1. Zn2MgO3 (space group Cm, no. 8): DFT (PBEsol) volume 12 Å³/atom
2. Mo4SSe7 (space group Pm): PET-MAD-S 1.6+D3(BJ) (machine-learned potential) volume 20 Å³/atom
3. PtVHf2Si4 (space group Pm, no. 6), uniaxially strained by -1% along [100]: PET-MAD-S 1.6 (machine-learned potential) volume 16 Å³/atom
4. TiMg2GeO6 (space group R3, no. 146), at 10 GPa: rigid-ion Morse (force field) volume 10 Å³/atom
5. GaB4P5 (space group Imm2), at 0.5 GPa: DFT (PBEsol) volume 13 Å³/atom
6. CdHgSe2 (space group P3m1, no. 156), at 2 GPa: rev-vdW-DF2 volume 29 Å³/atom
7. VZrSi2 (space group Pmmm, no. 47): r2SCAN meta-GGA volume 15 Å³/atom
8. wurtzite ZnO: PBE+D3 volume 12 Å³/atom; vs measured: volume = 11.90 Å³/atom (293 K, diffraction)
9. Cs4BiTaCl12 (space group R-3m), -0.5% biaxial strain in the (0001) plane: DFT (PBE) volume 37 Å³/atom
10. Ge2SnSiO8 (space group Immm, no. 71): MACE-MPA-0 (machine-learned potential) volume 10 Å³/atom
11. SnPbCsBr5 (space group Fmmm, no. 69): DFT (PBE) volume 37 Å³/atom
12. SnGe6C (space group P3m1, no. 156): DFT-LDA volume 20 Å³/atom